Calculated properties

IPZn2 (space group R3m) / revPBE (remark: doubtful: it includes the strain energy of another functional's geometry) / enthalpy of formation: -0.3 eV/atom
C3GeSi3Sn (space group Pmm2), +3% uniaxial strain along [100], other dimensions held / GFN1-xTB (tight binding) / density of states within about 0.2 eV of the Fermi energy: 0.182 states/eV per atom / elastic strain energy: 10.23 meV per atom / uniaxial stress (tension positive): 7.958 GPa
Mn (space group Im-3m) / r2SCAN / cell volume per atom: 11 Å³/atom; vs measured: Mn (I-43m): volume 12.21 Å³/atom (298 K, diffraction)
CdO4Zn3 (space group Cm), at 8 GPa / r2SCAN / mh* (harmonic average over directions): 0.443 m_0
F2H2InLi (space group R3m) / optB88-vdW / mh* (harmonic average over directions): 0.861 m_0
Ga3InN3Sb (space group P3m1) / rVV10 / density of states within about 0.2 eV of the Fermi energy: 0.138 states/eV per atom
AgCu3Ni2Sn2 (space group Amm2) / PBE / density of states within about 0.2 eV of the Fermi energy: 0.459 states/eV per atom
H3KSn (space group Pm-3m) / LDA / cell volume per atom: 15 Å³/atom
Fe4P (space group Pm-3m) / LAK / density of states within about 0.2 eV of the Fermi energy: 0.527 states/eV per atom / DOS spin polarization near EF: -55.10 % / largest local magnetic moment (spin contribution): 3.435 Bohr magnetons
paraelectric LiNbO3 (space group R-3c), -1% biaxial strain in the (0001) plane / PBE / elastic strain energy: 2.114 meV per atom / average in-plane stress (tensile positive): -2.829 GPa
HgSTeZn (space group P4/mmm) / PBEsol / frequency of the lowest Γ-point optical mode (negative values denote imaginary frequencies): -144.6 1/cm
AlGa3O6 (space group Cm), +3% biaxial strain in the (001) plane / PBE / CBM effective mass: 0.25 m_0
BiBrO4SbY (space group I4/mmm), +0.75% biaxial strain in the (001) plane / PBEsol / frequency of the lowest Γ-point optical mode (negative values denote imaginary frequencies): 61.39 1/cm
H2Na2OTe (space group Pm) / LDA / cell volume per atom: 16 Å³/atom
C2Ge3S2 (space group P3), +1% biaxial strain in the (0001) plane / r2SCAN (remark: doubtful: the gap is so narrow that the bands may be crossed or inverted) / computed Eg: 0.0 eV
CaIn3NaP4 (space group P-43m) / PBE+D4 / computed lowest direct bandgap: 0.591 eV
Cu2PbS5Sn (space group P3m1) / rev-vdW-DF2 / density of states within about 0.2 eV of the Fermi energy: 0.697 states/eV per atom
La3Sc (space group Imm2), +1.2% uniaxial strain along [010] / BLYP / mean carrier speed at the Fermi energy: 1.866 10⁵ m/s / elastic strain energy: 0.588 meV per atom / uniaxial stress (tension positive): 0.476 GPa
BGaInN4Sc (space group P2/m) / WC / enthalpy of formation: -0.7 eV/atom
Ge2Ru3 (space group P-6m2) / LDA / cell volume per atom: 15 Å³/atom
C2GeIn4 (space group R3m) / LDA / enthalpy of formation: 0.9 eV/atom
SnS2 (space group I4/m) / SevenNet-0 (machine-learned potential) / cell volume per atom: 28 Å³/atom
Mg3O8Zn5 (space group Pm) / r2SCAN / CBM effective mass: 0.28 m_0
osbornite (NTi), +3% uniaxial strain along [001], other dimensions held / GFN1-xTB (tight binding) / elastic strain energy: 10.33 meV per atom / uniaxial stress (tension positive): 9.753 GPa